First-principles data

Hf2ZrTiO8 [Cmm2] (+2.4% biaxial strain in the (001) plane) was studied in r2SCAN+rVV10, where its atomic volume equals 12 Å³/atom.

Within DFT-PBEsol, YInV2O8 [#82] is found to have a heat of formation of -2.6 eV per atom.

orthorhombic LaTaO4 was studied in DFT (LDA), where its calculated E_g (direct) equals 3.416 eV.

SrCu2In2 [#139] was studied in BEEF-vdW, where its DOS near E_F (about ±0.2 eV) equals 0.527 states/eV per atom.

Within DFT-PBEsol, AgNO3 [P21212] is found to have an atomic volume of 13 Å³/atom. As measured, AgNO3 (Pbca) has a volume of 12.97 Å³/atom (diffraction).

PbSe2 [#140] (P = 1 GPa) was studied in MACE-MPA-0 (machine-learned potential), where its atomic volume equals 27 Å³/atom.

Within DFT-HSE06, InCu4Sn [#216] is found to have a calculated E_gap of 0.0 eV.

Within DFT-HSE06, Ca2ZnPtN [#123] is found to have a calculated E_gap of 0.0 eV.

BeHgZnSe3 [#44] was studied in DFT-PBEsol, where its frequency of the lowest Γ-point optical mode (negative values denote imaginary frequencies) equals 29.99 cm^-1.

ordered NaBa0.5Sr0.5As [#115] was studied in DFT-HSE06, where its atomic volume equals 33 Å³/atom.

Within PET-OMat-S (machine-learned potential), TiMo2Ni9 [Fmmm] is found to have a heat of formation of -0.2 eV per atom.

L12 CrPd3 was studied in DFT-PBEsol, where its heat of formation equals -0.1 eV per atom.

ordered Ga0.25Al0.75P0.75Sb0.25 [#8] (P = 1 GPa) was studied in DFT-PBEsol, where its frequency of the lowest Γ-point optical mode (negative values denote imaginary frequencies) equals 52.45 cm^-1.

Within LAK, NbRh2Pd [P4/mmm] is found to have a DOS near E_F (about ±0.2 eV) of 0.809 states/eV per atom and an average Fermi velocity of 3.229 10⁵ m/s.

Al3Au4Sn [#229] was studied in PET-OMat-S (machine-learned potential), where its atomic volume equals 18 Å³/atom.

Within DFT-r2SCAN, Nb2MoAlC2 [#186] is found to have a resistivity ρ at 300 K of 66 μΩ·cm.

Within DFT (LDA), Ca3Tl3SeS2Cl3 [Cm] (+1% uniaxial strain along [100]) is found to have a calculated E_gap of 2.4 eV.

Au3Cu [#221] was studied in HISS, where its atomic volume equals 16 Å³/atom. When Au3Cu (Pm-3m) is measured, the volume is 15.58 Å³/atom (diffraction).

Within DFT (LDA), AgAl2AsSe2 [#119] (remark: doubtful: it includes the strain energy of another functional's geometry) is found to have a heat of formation of -0.5 eV per atom.

Within DFT-r2SCAN, Sr2NiAgSi6 [#38] is found to have a calculated E_gap of 0.0 eV.

AgPSe [#62] was studied in PET-MAD-S 1.6 (machine-learned potential), where its modulus of rigidity (Hill average) equals 12.02 GPa, its aggregate Young's modulus Y (VRH) equals 33.31 GPa, its polycrystalline Poisson's ratio ν (Hill average) equals 0.386, its aggregate compressional wave velocity V_P equals 3.505 km/s, its speed of sound (shear waves, polycrystal) equals 1.512 km/s and its elastic Debye temperature θ_D equals 179.0 K.

Within DFT-PBEsol, ordered Mg0.5Zn0.5SiAs2 [#82] is found to have a harmonic average of the effective mass of holes over crystal directions of 0.180 mₑ, a modulus of rigidity (Hill average) of 34.12 GPa, an aggregate Young's modulus Y (VRH) of 87.75 GPa, an elastic modulus C11 of 102.5 GPa and an elastic modulus C12 of 50.07 GPa.

Li2CrO2 [#164] was studied in MACE-MPA-0 (machine-learned potential) (remark: not the ground state), where its K_0 equals 83 GPa.

ZnSiAs2 [#33] was studied in DFT-r2SCAN (remark: without LO-TO splitting), where its top zone-centre optical mode equals 408 cm^-1.